Calculated properties

With SevenNet-l3i5 (machine-learned potential), we obtain for neutral antisite Ti on the Al sublattice (site 1 of 3) in Ti$_{2}$Cu$_{3}$Al$_{3}$ (Pmmm) (32-atom cell, chemical potentials of the pure elements) a defect formation energy of 0.8 eV.
With r²SCAN+D3(BJ)-ATM, we obtain for N on the O site (next to 1 P) in Y$_{2}$VPO$_{8}$ (I$\bar{4}$m2) (1/24 substitution) a total magnetic moment per cell of 1 μ_B and a maximum site-projected spin moment of 0.564 μ_B.
Calculations on Ti$_{2}$Ga$_{5}$ (P4/mbm) with r²SCAN+SOC yield a computed VBM–CBM gap of 0.0 eV.
Calculations on Ti$_{5}$ZnSb$_{2}$ (I4/mcm) with PET-OMAD-S (machine-learned potential) yield an elastic modulus C$_{44}$ of 41.71 GPa, a Hill-averaged Poisson ratio of 0.291, a longitudinal wave velocity of the polycrystalline aggregate of 5.406 km/s, an aggregate shear-wave velocity V$_{S}$ of 2.935 km/s and an elastic-constant Debye temperature T$_{D}$ of 378.4 K.
With PBEsol, we obtain for Nb on the W site in WMo$_{5}$Co$_{7}$ (R3m) (1/4 substitution) (remark: doubtful) a total magnetic moment per cell of 5.847 μ_B.
Calculations on Cs$_{4}$KNaAs$_{2}$ (P$\bar{6}$m2) with PET-OMat-S (machine-learned potential) yield an E$_{form}$ of -0.3 eV/atom.
Calculations on YHOSe (P21/m) with SevenNet-l3i5+D3(BJ) (machine-learned potential) yield an E$_{form}$ of -2.0 eV/atom.
Calculations on NbW$_{6}$Mo$_{5}$ (Immm) with PBEsol yield a bulk elastic modulus of 294 GPa.
Calculations on a neutral C vacancy (next to 3 Hf and 3 Nb) in Hf2NbC3 (P-3m1) (24-atom cell) with PBEsol yield a mean density of states in a window of roughly ±0.4 eV centred on E$_{F}$ of 0.267 states/eV per atom.
Calculations on Pb substituting for Cd in Cd2GeAs4 (Pnma) (1 in 8) with mBEEF (remark: doubtful: it includes the strain energy of another functional's geometry) yield a substitution energy E$_{sub}$ of 0.9 eV.
Calculations on HfTiPt$_{2}$Se$_{8}$ (C2) with TASK yield a computed VBM–CBM gap of 0.7 eV.
Calculations on vanadium on the Pb site in rock-salt PbTe (Fm$\bar{3}$m) (1/16 substitution) with r2SCAN yield a total magnetic moment per cell of 3 μ_B and a maximum site-projected spin moment of 2.837 μ_B.
With PET-OMAD-S (machine-learned potential), we obtain for Ta3TiMo2Pt2 (I4mm) an E$_{form}$ of -0.5 eV/atom.
Calculations on IrSi (P2$_{1}$/c) with r2SCAN yield an E$_{form}$ of -0.7 eV/atom. In the lab, IrSi (Pnma) shows a formation enthalpy of -128.8 kJ/mol (powder, high-temperature direct synthesis calorimetry).
Calculations on the neutral S vacancy (site 2 of 4) in Ta2WVS8 (tantalum tungsten vanadium sulfide) (Imm2, orthorhombic) (24-atom supercell, elemental reference states) with OFR2 (remark: doubtful: it includes the strain energy of another functional's geometry) yield a defect formation energy of 3.2 eV.
With HSE06, we obtain for the ordered LiBr$_{0.5}$I$_{0.5}$(010) surface (Cm) (slab thickness = 10.8 Å) an electron affinity (EA) of 1.8 eV.
With HSE06, we obtain for the TiMnO$_{4}$(100) surface (I$\bar{4}$m2) (slab thickness = 7.4 Å) a computed VBM–CBM gap of 2.1 eV.
With SevenNet-l3i5 (machine-learned potential), we obtain for Al on the Ge site in SnGe$_{4}$SiN$_{8}$ (I$\bar{4}$) (1/8 substitution) a substitution energy E$_{sub}$ of -1.4 eV.
With PBEsol, we obtain for TiRhCoSn (F-43m) (remark: not the ground state) an E$_{form}$ of -0.5 eV/atom.
Calculations on the HfVO$_{4}$(010) surface (P2/c) (slab thickness = 10.2 Å) with HSE06 yield an electron affinity (EA) of 4.9 eV.
Calculations on Pb$_{4}$Cd$_{2}$O$_{4}$BrCl$_{3}$ (P1) with B3PW91 (remark: doubtful: it includes the strain energy of another functional's geometry) yield a mixing energy relative to Pb$_{2}$CdO$_{2}$Cl$_{2}$ and Pb$_{2}$CdO$_{2}$Br$_{2}$ in the C2/m structure of 1.131 meV/atom.
With HSE06, we obtain for Zr on the Ca site in scheelite CaWO$_{4}$ (12.5% Zr-doped) a computed maximum gap around the Fermi energy of 3.684 eV, a computed energy separation between the highest filled and lowest empty states of 1.402 eV, a total magnetic moment per cell of 2 μ_B and a maximum site-projected spin moment of 0.425 μ_B.
Calculations on ordered Ta$_{0.25}$Nb$_{0.75}$W (I4mm) with PET-OMat-S (machine-learned potential) yield an aggregate shear-wave velocity V$_{S}$ of 2.180 km/s and an elastic-constant Debye temperature T$_{D}$ of 283.6 K.
With r2SCAN, we obtain for a neutral K interstitial in RbK2LaBr6 (R3) (40-atom cell) a total magnetic moment per cell of 1 μ_B and a maximum site-projected spin moment of 0.312 μ_B.
Calculations on N on the C site (site 2 of 2) in Zr$_{5}$NbC$_{6}$ (C2/m) (1/18 substitution) with r2SCAN yield an a-axis length of 5.710 Å, a b-axis length of 9.890 Å, a lattice constant c of 5.714 Å, an average distance from the dopant site to its 6 nearest neighbors of 2.340 Å and a change in average atomic volume of -0.343 %.
With PBEsol, we obtain for SrCaPtCuAl4 (Pm) a V/N of 20 Å3/atom.
With r²SCAN+D3(BJ), we obtain for Ge on the B site in Be$_{2}$H$_{4}$BNO$_{3}$F$_{2}$ (R3) (1/4 substitution) a substitution energy E$_{sub}$ of 4.5 eV.
Calculations on P on the Se site (site 2 of 2) in Cd$_{2}$Zn$_{2}$SSe$_{3}$ (Amm2) (1/12 substitution) with LDA yield a computed maximum gap around the Fermi energy of 0.500 eV and a computed energy separation between the highest filled and lowest empty states of 0.000 eV.
Calculations on the TiV$_{5}$(100) surface (Cmmm) (slab thickness = 6.5 Å) with r2SCAN yield a specific surface energy of 2.5 J m-2.
With PBEsol, we obtain for La$_{2}$CoPdC (P4/mmm) a V/N of 20 Å3/atom.
Calculations on Ca on the Sn site in SnS$_{2}$ (I4$_{1}$/amd) (1/8 substitution) with PBEsol yield a substitution energy E$_{sub}$ of -0.4 eV.
With HSE06, we obtain for Mn on the Cu site in BaCuSi (P$\bar{6}$m2) (1/12 substitution) a mean density of states in a window of roughly ±0.4 eV centred on E$_{F}$ of 0.530 states/eV per atom, a spin polarisation in the vicinity of the Fermi level of 5.89 %, a total magnetic moment per cell of 4.881 μ_B and a maximum site-projected spin moment of 4.347 μ_B.